DFT-PBEsol predicts that the (111) surface of Cu [Fm-3m] (8.2 Å film) has a work function of 4.89 eV. When it is measured, the work function is 4.94 eV (fcc, (111) face, photoemission spectral width with He I).

DFT-PBE gives the (100) surface of AlCu [C2/m] (8.6 Å film) a work function of 4.41 eV.

DFT (LDA) predicts that a (111)-oriented surface of Ga6La2Mn [Fm-3m, cubic] (5.1 Å slab) has a work function of 3.62 eV.

DFT-PBE predicts that a (100)-oriented surface of CMo2NTi2 [I-4m2, tetragonal] (4.2 Å slab) has a work function of 3.88 eV.